Computed values

formula	space group	case	measured	functional	volume [Å³ per atom]
monoclinic Cu2GeS3	Cc	+2% biaxial strain in the (001) plane	-	CHGNet 0.3.0 (machine-learned potential)	18.9
BaSrTi2O6	Pmm2	+0.8% uniaxial strain along [001]	-	DFT (PBEsol)	12.3
TaZrC2	P-3m1, no. 164	-	-	DFT (PBE)	12.1
alpha-Sn	Fd-3m	-	volume = 34.19 Å³/atom (diffraction)	DFT (r2SCAN)	35.4
AlTaF5	Immm, no. 71	under biaxial strain of +4.5% in the (001) plane	-	PBE+D3(BJ)	14.6
Li2VNbO6	R-3	-	-	DFT (PBEsol)	9.8
HfSr2GeO6	Fm-3m, no. 225	-	-	revPBE	12.9
Ti2PbBaO6	Amm2, no. 38	-	-	DFT (PBEsol)	12.7